Computed values

Within r2SCAN, CaZnSn (space group P6_3mc) is found to have a volume of 24 Å3/atom. In the lab, it shows a volume of 23.86 Å³/atom (diffraction).